DFT results

NiCo5Ge3 [P63/mcm], under an applied pressure of 4 GPa
functional: DFT (PBEsol)
calculated band gap Eg: 0.00 eV

Cu2SiS3 [Cc], in the unit cell of Cu2SiSe3
functional: HSE06 hybrid DFT
calculated band gap Eg: 2.50 eV
experimental value: unstrained Cu2SiS3 (phase not stated): band gap 2.56 eV

SmSc2O4Cl [P4/mmm]
functional: SOGGA
calculated band gap Eg: 0.00 eV

Cs5AgAs2 [R-3m]
functional: WC
calculated band gap Eg: 0.82 eV

Mo2Al3 [I4/mmm], biaxial ε∥ = +2.4%, (001) plane
functional: HSE06 hybrid DFT
calculated band gap Eg: 0.00 eV

PdSe2 [Pa-3], at 4 GPa
functional: AM05
calculated band gap Eg: 0.00 eV
experimental value: PdSe2 (layered pentagonal, Pbca) at ambient pressure: band gap 0.5 eV (optical transmission and reflection)

Pb3Hg5S8 [P3m1]
functional: HSE06 hybrid DFT
calculated band gap Eg: 0.92 eV

O [C2/m], under an applied pressure of 6 GPa
functional: RS-DDH
calculated band gap Eg: 1.72 eV

BaGe4O9 [P321], under biaxial strain of +1.6% in the (11-20) plane, other dimensions fixed
functional: HSE06 hybrid DFT
calculated band gap Eg: 5.02 eV

cyclohexaselenium (Se), under an applied pressure of 3 GPa
functional: HSE06+D3
remark: doubtful: two programs disagree under rev-vdW-DF2
calculated band gap Eg: 1.92 eV
experimental value: Se (rhombohedral (Se6 rings), R-3) at ambient pressure: band gap 1.9 eV

YTaN2O [Pmc21], under an applied pressure of 20 GPa
functional: r²SCAN+rVV10
calculated band gap Eg: 1.19 eV
experimental value: YTaN2O (alloy, Pnma) at ambient pressure: band gap 2.1 eV (diffuse reflectance)

PbCd2Se2Te [P3m1]
functional: DFT (PBEsol)
calculated band gap Eg: 0.00 eV

CdI2 [R-3m]
functional: HISS
calculated band gap Eg: 3.47 eV
experimental value: CdI2 (P63mc): band gap 3.2 eV (an indirect gap, at an unstated temperature, by optical absorption, on a single crystal)

RbKP6 [P4/nbm]
functional: GW (G₀W₀@r²SCAN)
calculated band gap Eg: 2.77 eV

CsNaBi2Ti4O12 [Amm2]
functional: HSE06 hybrid DFT
calculated band gap Eg: 4.21 eV

Hf3PtTe8 [P-3m1]
functional: M06-SX
calculated band gap Eg: 0.00 eV

SnPtS2Te2 [P2/m], under biaxial strain of +2.4% in the (001) plane, other dimensions fixed
functional: SCAN
calculated band gap Eg: 0.00 eV

CuAg [Pmma]
functional: HISS
calculated band gap Eg: 0.00 eV

C10H6Br2AgI4N2 [P-1], under an applied pressure of 1 GPa
functional: HSE06+D3(BJ)
calculated band gap Eg: 0.00 eV

Li2Si3O7 [Pbcm], +1.6% [100] uniaxial strain
functional: r2SCAN meta-GGA
calculated band gap Eg: 5.97 eV

ZnMg5Se4Te2 [P3m1]
functional: rSCAN
calculated band gap Eg: 1.32 eV

CaCrBr6 [R-3]
functional: r²SCAN+SOC
calculated band gap Eg: 0.00 eV

Zr6InSi [P-6m2]
functional: HSEsol
calculated band gap Eg: 0.00 eV

rhombohedral perovskite BiAlO3, +2.4% strain along [11-20], no Poisson relaxation
functional: DFT-LDA
calculated band gap Eg: 2.83 eV

Mg2Be3SSe4 [R3m]
functional: GW (G₀W₀@r²SCAN)
calculated band gap Eg: 3.88 eV

MgVI4 [P2/m]
functional: HSE06+D3(BJ)
calculated band gap Eg: 3.63 eV

Ca2WSeO8 [P2/c], +1.5% uniaxial strain along [100]
functional: r2SCAN meta-GGA
calculated band gap Eg: 4.37 eV

LaOsAl4 [Pmma], biaxial ε∥ = +1.2%, (010) plane
functional: HSE06 hybrid DFT
calculated band gap Eg: 0.00 eV

MgB2GeO6 [R-3], +4.5% shear strain between [1-100] and [0001]
functional: HSE06 hybrid DFT
calculated band gap Eg: 6.62 eV

HfZr2S5Te [P1], biaxial ε∥ = +2%, (001) plane
functional: rev-vdW-DF2
calculated band gap Eg: 0.66 eV

Cs2SnF6 [Fm-3m]
functional: GW (G₀W₀@PBE)
calculated band gap Eg: 9.60 eV

MnRe2O8 [P-3m1], under biaxial strain of +1.5% in the (0001) plane, other dimensions fixed
functional: OFR2
remark: not the ground state
calculated band gap Eg: 1.68 eV